First-principles data

r2SCAN+U predicts that LiAg2BiNiO5 in C2/m has a volume of 13.3 Å³ per atom.
r²SCAN predicts that WC-type NbN in P6̄m2, hexagonal has a density of 8.17 g/cm³, an energy above competing phases of 6 meV/atom, a cohesive energy of 6.93 eV/atom and a states at Fermi level of 0.08 per eV per atom. As measured, NbN (hexagonal) has a density of 8.43 g/cm³. As measured, NbN (phase not stated) has a cohesive energy of 7.51 eV per atom.
r²SCAN gives Gd₂NH₂ in P3̄m1, trigonal a net moment of 0.00 μB per atom.
r2SCAN+U predicts that Ca₂Fe₂O₅ in C2, monoclinic has an energy of formation of -2.34 eV per atom. When Ca2Fe2O5 (Pnma) is measured, the formation enthalpy is -2140 kJ/mol, or -2.46 eV/atom (298 K, thermochemical tables).